SrCaRu2O6 (I-42m) by r²SCAN → density of states within about 0.2 eV of the Fermi level 0.287 states/eV per atom, spin polarisation near the Fermi level -94.72 %, largest spin moment on one atom 1.434 μB
bismuth ferrite (No. 161), spin-unpolarized by LDA+U (remark: doubtful: it includes the strain energy of another functional's geometry) → energy relative to the ferromagnetic start 1479 meV per Fe atom
Li4PCl (R-3m), -1.5% biaxial strain in the (0001) plane by vdW-DF-cx → energy relative to the unstrained cell 2.136 meV/atom, mean in-plane stress, positive in tension -1.252 GPa
Y₂CO (No. 166) by MACE-MPA-0 (machine-learned potential) → energy of formation -1.8 eV/atom
K6MnSe4 (P63mc), spins alternating (0001) planes by DFT-LDA → largest spin moment on one atom 4.017 μB
Ge2ZrTiO6 (Pmm2) by HSE → computed smallest direct gap 3.827 eV
CdCl2 (Pbcn) by HSE06@PBE → computed smallest direct gap 3.829 eV; vs experiment: CdCl2 (R-3m): band gap 6.4 eV (single crystal, near-normal-incidence reflectance)
NbFeSb (F-43m) by GGA-PBEsol → density 8.799 g/cm³, mean distance to the nearest neighbour 2.550 Å, lattice constant a 5.889 Å, mean distance from the Nb site to its 4 nearest neighbours 2.550 Å; vs experiment: a = 5.956 Å (300 K, powder XRD)
8H-zinc sulfide, +3% [0001] uniaxial strain by GGA-PBE → energy relative to the unstrained cell 6.360 meV/atom, uniaxial stress, positive in tension 3.372 GPa
NbLuSe₆, two-dimensional (2D) nanosheet by GGA-PBE → energy of formation -0.8 eV/atom
HfSeS (No. 164), +3% equibiaxial strain in (0001), other strain components zero by LDA (VWN) → mean electron mass 0.56 m_e
Al₂GaB₂N₅ (No. 160), uniaxially strained by -3.6% along [0001], zero transverse strain by GGA-PBE → mean distance to the nearest neighbour 1.688 Å, shortest distance from B to its first shell of neighbours 1.494 Å, longest distance from B to its first shell of neighbours 1.499 Å